Q: What does PBEsol give for Y2PdInSn4 (P4/mmm, #123) (+3% uniaxial strain along [110], other dimensions held)?
A: The average nearest-neighbor distance ⟨d_NN⟩ is 3.129 Å, the shortest bond length from Y to its first coordination sphere is 3.087 Å and the longest Y–X distance (X = first-shell neighbor) is 3.351 Å.

Task: estimate the r2SCAN result for a two-dimensional crystal of AlGa5Se6 (+1.5% biaxial strain in its plane).
Answer: calculated bandgap 2.06 eV

Task: estimate the r2SCAN result for CdCo3Mn4O12 (Im-3, #204).
Answer: maximum local spin moment 3.480 Bohr magnetons

Task: estimate the PBE result for ScGaO3 (R32) (+1.2% biaxial strain in the (0001) plane).
Answer: atomic volume 11.2 Å³/atom

Q: What does r2SCAN give for Si2CGe (I-42d, #122) (+2% biaxial strain in the (001) plane, other dimensions held) (remark: doubtful)?
A: The total energy per atom referenced to zero strain is 11.35 meV per atom.

Q: What does Tersoff (force field) give for ordered Si0.5Ge0.5 (Cm, #8)?
A: The atomic volume is 21.3 Å³/atom.

Task: estimate the PBE result for Hf2Ta3C5 (C2/m, #12) (-1% uniaxial strain along [010]).
Answer: density of electronic states g(E) within roughly 0.2 eV on either side of the Fermi level 0.269 states/eV per atom and uniaxial tensile stress (negative in compression) -6.513 GPa

Task: estimate the HSE06@PBE result for NaAgIn2S4 (C2/m, #12) (at 3 GPa).
Answer: calculated bandgap 2.15 eV

Task: estimate the SevenNet-0 (machine-learned potential) result for ordered Mg0.4Zn0.6O (I-4m2, #119).
Answer: min. optical phonon freq. at Γ (imag. as negative) 93.41 cm⁻¹

Task: estimate the PET-OMat-S (machine-learned potential) result for CuPt-ordered InGaSb2 (R3m).
Answer: energy relative to the C222 phase -122.5 meV per atom

Q: What does PBEsol give for RuNi2Ge (Fm-3m, #225)?
A: The ΔH_f is 0.06 eV/atom.

Q: What does PBEsol give for rock-salt yttrium arsenide (Fm-3m, #225)?
A: The theoretical density is 5.720 g/cm3, the average nearest-neighbor distance ⟨d_NN⟩ is 2.876 Å, the unit-cell parameter a is 5.751 Å and the average distance from the Y site to its 6 nearest neighbors is 2.876 Å.
Experiment gives YAs (Fm-3m) a density of 5.59 g/cm³ (cubic) and a = 5.786 Å (NaCl type).

Q: What does rSCAN give for RbO (Fm-3m, #225) (remark: doubtful: it includes the strain energy of another functional's geometry)?
A: The energy relative to the P-62m phase is 685.7 meV per atom.

Task: estimate the PBEsol+D3(BJ) result for SrGaAl2Si (P-3m1) (+2% uniaxial strain along [1-100]).
Answer: density of electronic states g(E) within roughly 0.2 eV on either side of the Fermi level 0.319 states/eV per atom, total energy per atom referenced to zero strain 1.686 meV per atom and uniaxial tensile stress (negative in compression) 1.109 GPa

Q: What does HSE06@PBE give for lead fluoride (PbF2) (P41212, #92)?
A: The calculated minimum direct band gap is 5.495 eV.
Experimentally, PbF2 (CaF2 type, Fm-3m) has a band gap of 5.0 eV (approximate).

Q: What does PET-OMat-S+D3(BJ) (machine-learned potential) give for MgZrO3 (I4/mcm)?
A: The atomic volume is 12.5 Å³/atom.

Q: What does PBEsol give for niobium arsenide (NbAs) (I41md, #109) (-1% biaxial strain in the (110) plane)?
A: The calculated bandgap is 0.00 eV.
When unstrained NbAs (I41md) is measured, the band gap is 0 eV (a metal, no gap).

Q: What does PBE+U give for MgNi2Mn2O8 (Cmce, #64)?
A: The atomic volume is 10.9 Å³/atom.

Q: What does PBEsol give for ordered Hg0.5Zn0.5Te (R3m, #160) (+1% biaxial strain in the (0001) plane)?
A: The total energy per atom referenced to zero strain is 1.486 meV per atom and the average in-plane stress (tensile positive) is 0.797 GPa.

Task: estimate the PBEsol result for CoNiSi2 (P21) (-1% uniaxial strain along [100]).
Answer: atomic volume 10.7 Å³/atom

Q: What does PBE give for HfTaWC3 (C2/c)?
A: The ΔH_f is -0.51 eV/atom.

Q: What does WC give for delafossite silver indium oxide?
A: The calculated bandgap is 0.26 eV.
As measured, it has a band gap of 2.0 eV.

Q: What does PBE give for CrMoO6 (P4mm, #99)?
A: The theoretical density is 3.428 g/cm3, the average nearest-neighbor distance ⟨d_NN⟩ is 1.717 Å, the unit-cell parameter a is 5.079 Å and the average distance from the Cr site to its 5 nearest neighbors is 1.753 Å.

Q: What does PBEsol give for ordered Sr0.5Ba0.5TiO3 (P4/mmm, #123) (-1% biaxial strain in the (001) plane)?
A: The relative change in the (001) interplanar spacing is 0.665 %.